[rVV10] GeO2 in P-3m1, no. 164: lowest optical phonon at the zone centre (negative if imaginary) = 377.7 cm⁻¹
[PBEsol] YCaB2O6 in R-3, no. 148 (remark: without LO-TO splitting): highest zone-center phonon frequency = 1229 cm-1
[MACE-MPA-0 (machine-learned potential)] ZnHgMg2Te2S2 in Fmm2, no. 42: transverse speed of sound in a polycrystal = 1.863 km/s, elastic Debye temperature = 203.1 K
[PBEsol] BaO in P63/mmc, no. 194: elastic constant C33 = 114.2 GPa, elastic constant C44 = 26.94 GPa, Poisson's ratio (Hill average) = 0.392; vs measured: BaO (Fm-3m): Poisson's ratio = 0.297 (isotropic average of measured elastic constants)
[LDA] Hg3Sb2Br2 in P-1, no. 2: formation energy = -0.31 eV/atom
[r2SCAN0+SOC] CaSb2SnO6 in R3, no. 146: theoretical smallest direct gap = 5.334 eV
[r2SCAN-L] SiSSe in C2/m: theoretical smallest direct gap = 2.655 eV
[rVV10] Lu2YF3Br6 in C2/m, no. 12 (remark: without LO-TO splitting): highest zone-center phonon frequency = 508 cm-1